r²SCAN+D3(BJ) run on (0 0 1)-oriented B1 lithium chloride surface, 7.7 Å film finished: calculated smallest direct gap = 6.817 eV [observed: bulk LiCl (NaCl structure, Fm-3m): band gap 9.5 eV (approximate value)]
SevenNet-0+D3(BJ) (machine-learned potential) run on cristobalite silica in P41212 finished: volume = 14 Å³ per atom [observed: volume 14.27 Å³/atom (296 K, diffraction)]
DFT-LDA run on (0 1 0)-oriented orthorhombic TiNiSi surface in Pnma, 7.3 Å film finished: density of states within about 0.2 eV of the Fermi level = 1.058 states/eV per atom
DFT (PBE) run on Hf3S4 in C2/m, (001) surface, 5.6 Å film finished: calculated band gap = 0.0 eV
DFT (PBEsol) run on CsSrBrCl2 in P4mm (remark: doubtful) finished: hole mass (harmonic mean over directions) = 2.427 m_e
DFT-LDA run on WMoGeSi3 in P4mm, neutral Si-on-W antisite defect, 24-atom cell finished: mean outward shift of the defect site's first shell of neighbours = 0.024 Å, largest shift of a host atom = 0.053 Å
DFT (PBE) run on (11-20)-oriented Pb3Si5 surface in R3m, 8.6 Å film finished: surface energy = 0.5 J/m²
DFT-LDA run on ordered ZnSe0.75Te0.25 in P1 finished: lattice constant a = 4.016 Å, lattice constant b = 6.943 Å, lattice constant c = 7.725 Å, density = 5.647 g/cm³, mean distance to the nearest neighbour = 2.440 Å, mean distance from Zn to its 4 nearest neighbours = 2.465 Å
DFT-LDA run on CsAuBr3 perovskite in I4/mmm, neutral Au-site vacancy (4-fold site), 30-atom cell, from the pure elements (remark: doubtful) finished: formation energy = 0.3 eV
DFT (PBEsol) run on CaPbTi2O6 in Pmm2 finished: static dielectric constant = 28 [observed: Ca0.50Pb0.50TiO3 (alloy): static permittivity 525 (298 K, approximate, ~80 nm thick polycrystalline film)]
AM05 run on Co3Cu in Pm-3m (remark: doubtful: it includes the strain energy of another functional's geometry) finished: energy of mixing from Co and Cu in the Fm-3m structure = 131.6 meV/atom
DFT-LDA run on In2GaAl2N5 in R3m, O substituting for N (next to 3 Ga and 1 In), 1 in 15 (remark: doubtful: it includes the strain energy of another functional's geometry) finished: substitution energy = -1.2 eV